DFT results

[DFT-PBE] Pb2SnTiO6 (space group Pmm2): V/N = 15 Å³/atom
[DFT-PBEsol] LiPd2Si (space group Fm-3m): C44 = 82.57 GPa, Poisson's ratio νH in the Hill approximation = 0.365, vL (polycrystal) = 5.227 km/s, polycrystalline shear wave velocity = 2.406 km/s, Debye temperature from elastic wave velocities = 346.1 K; vs experimental value: Debye temperature 230 K (polycrystal, calorimetric, T³ term of the low-temperature heat capacity)